With DFT (PBEsol), we obtain for a Cd-on-Cu substitution in delafossite YCuO2 in R-3m (14.3% Cd doping) a M_tot per cell of 0.918 μB and a largest local magnetic moment (spin contribution) of 0.096 μB.
Experimentally, bulk GaP (F-43m) has a smallest direct gap of 2.9 eV (300 K). With PBE+SOC, we obtain for a (110)-oriented surface of GaP (film 3.8 angstroms in thickness) a calculated minimum direct energy gap of 2.090 eV.
Calculations on ordered Ba0.5Sr0.5O in P4/mmm with PBE+D3(BJ) (remark: doubtful: the cell and its end members may not have kept one structure) yield an energy relative to the composition-weighted average of BaO and SrO in their Fm-3m forms of 52.80 meV per atom.
With DFT (PBE), we obtain for the (110) surface of Hf2Ta3C5 in I4/mmm (6.8 Å film) a work function φ of 3.43 eV.
Calculations on Al2Cu2Ti3 in I4mm with r²SCAN+rVV10 yield a density of states N(E) averaged over approximately E_F ± 0.4 eV of 0.640 states/eV per atom.
Calculations on an ultrathin sheet of ZnCl2 in R-3m (2L) with RPBE+D3+U yield an EA of 2.88 eV.
With DFT (PBE), we obtain for a (001)-oriented surface of cubic KBH4 in F-43m (film 10.0 angstroms in thickness) a surface energy per unit area of 0.09 J m⁻².
In the lab, Zn3Ag (P63/mmc) shows a formation enthalpy of -0.0564 eV/atom (298 K). With MACE-MPA-0 (machine-learned potential), we obtain for Zn3Ag in P-6m2 a formation energy of -0.02 eV atom⁻¹.
Calculations on SnSi2O6 in C2 with DFT (LDA) (remark: doubtful) yield an energy relative to the composition-weighted average of SiO2 and SnO2 in their P3221 forms of 13.01 meV per atom.
With DFT (PBEsol), we obtain for B20 CoGe in P213 (remark: doubtful: it includes the strain energy of another functional's geometry) a formation energy of -0.30 eV atom⁻¹.
In the lab, undoped SiC (α (hexagonal), P63mc) shows a band gap of 3.0 eV. With hybrid DFT (HSE06), we obtain for P substituting for C (site 5 of 5) in SiC in P3m1 (1 in 20) (remark: doubtful: the moment doesn't fit the electron count, so bands are partly filled on this k-mesh) a calculated largest E_g near the Fermi energy of 2.145 eV, a calculated E_gap (HOMO-LUMO) of 0.000 eV, a M_tot per cell of 0.500 μB and a largest local magnetic moment (spin contribution) of 0.014 μB.
With DFT (r2SCAN), we obtain for the (100) surface of Rb2CdCl4 in I4/mmm (10.4 Å film) an EA of 2.58 eV.
Calculations on a N-on-S substitution (site 4 of 4) in MoW2TaS8 in P-6m2 (site fraction 1/24) with PET-OMAD-S (machine-learned potential) (remark: doubtful: it includes the strain energy of another functional's geometry) yield an energy of substitution of 0.90 eV.
Calculations on InScYN3 in P3m1 with DFT (PBE) yield an arithmetic mean of the Voigt and Reuss shear moduli of 95.21 GPa, an E_Hill of 240.5 GPa, a C11 of 327.1 GPa, a C12 of 102.5 GPa and a C13 of 84.41 GPa.
Calculations on a (010)-oriented surface of AgLi2Br3 in C2/m (film 12.0 angstroms in thickness) with MACE-MPA-0 (machine-learned potential) yield a surface energy per unit area of 0.20 J m⁻².
With PBE+D3(BJ), we obtain for Cs6Cu2SO in P-3m1 a maximum zone-centre phonon frequency ω_max of the modelled cell of 266.2 1/cm.
Calculations on a (010)-oriented surface of Sc2YN3 in Immm (film 7.0 angstroms in thickness) with DFT (PBE) yield a surface energy per unit area of 1.06 J m⁻².
Calculations on ZrPtSi2 in Pmn21 with DFT (PBEsol) yield an a-axis length of 4.064 angstrom, a lattice constant b of 5.750 angstrom and a c of 5.296 angstrom.
With DFT (PBEsol), we obtain for MnLaAs in P4/nmm a magnetic moment of 0.33 Bohr magnetons per atom.
Experimentally, PtFe (P4/mmm) has an ordered moment of 2.8 μB (for Fe, by neutron diffraction, on a bulk sample). Calculations on L10 PtFe in P4/mmm with DFT (PBEsol) (remark: not the ground state) yield a density of states N(E) averaged over approximately E_F ± 0.4 eV of 1.067 states/eV per atom and a largest local magnetic moment (spin contribution) of 2.818 μB.
With DFT (PBEsol), we obtain for a N-on-B substitution in AlB2-type HfB2 (site fraction 1/16) an a-axis length of 3.111 angstrom, a c of 3.463 angstrom, an average nearest-neighbor distance at the 3-coordinate dopant site of 1.826 angstrom and a relative variation of the volume per atom of -0.576 %.
Calculations on the neutral Li vacancy (10-fold site) in SnCdLi2Ge2 in R3m (24-atom simulation cell) with DFT (PBE) yield a density of states N(E) averaged over approximately E_F ± 0.4 eV of 0.187 states/eV per atom.
With PET-OMat-S (machine-learned potential), we obtain for CoCrSi2 in P21 a volume of 11.6 Å^3/atom.
Calculations on Ta2AgLiTe6 in C2/m with DFT (PBEsol) yield an a-axis length of 15.27 angstrom, a lattice constant b of 3.658 angstrom, a c of 8.840 angstrom, a calculated density of 8.359 g/cm3, an average nearest-neighbor distance of 2.777 angstrom and a lattice parameter β (conventional cell) of 90.86 °.
Calculations on HfTi2N3 in I4/mmm with DFT (PBEsol) yield a bulk elastic modulus of 286 GPa.
With DFT (PBEsol), we obtain for a (110)-oriented surface of Nb2Ti3N5 in I4/mmm (film 8.6 angstroms in thickness) a density of states N(E) averaged over approximately E_F ± 0.2 eV of 0.416 states/eV per atom.
Measurements on bulk Sb2SeTe2 (R-3m) find a band gap of 0.34 eV (296 K, optical transmission). With HSE03, we obtain for an ultrathin sheet of Sb2SeTe2 in R3m (1 ML) a calculated minimum direct energy gap of 1.083 eV.
Calculations on the neutral Sn vacancy (site 3 of 3) in Sn5CdO6 in Pmm2 (relative to the pure elements, supercell of 24 atoms) with optB86b-vdW (remark: doubtful: it includes the strain energy of another functional's geometry) yield a defect formation enthalpy ΔH_f of 2.89 eV.
Calculations on Al2AgCuS4 in I-4 with DFT (PBE) yield a harmonic mean of the directional hole effective masses of 0.884 m_e, an arithmetic mean of the Voigt and Reuss shear moduli of 27.27 GPa, an E_Hill of 72.61 GPa, a maximum zone-centre phonon frequency ω_max of the modelled cell of 431.2 1/cm, an energy relative to the composition-weighted average of CuAlS2 and AgAlS2 in their I-42d forms of 12.55 meV per atom and a Poisson's ratio (Hill) of 0.331.
Calculations on a (100)-oriented surface of NiCoRuSi6 in Imm2 (film 5.7 angstroms in thickness) with DFT (PBE) yield a density of states N(E) averaged over approximately E_F ± 0.2 eV of 0.398 states/eV per atom.
With DFT (LDA), we obtain for the neutral Al vacancy (next to 2 As and 2 Sb) in Al5PSbAs3 in P1 (30-atom simulation cell) (remark: doubtful) a M_tot per cell of 0.000 μB and a largest local magnetic moment (spin contribution) of 0.000 μB.
Calculations on a neutral C interstitial in Ti7WC4 in R3m (24-atom cell, from the pure elements) with MACE-MPA-0 (machine-learned potential) yield a defect formation enthalpy ΔH_f of -1.85 eV.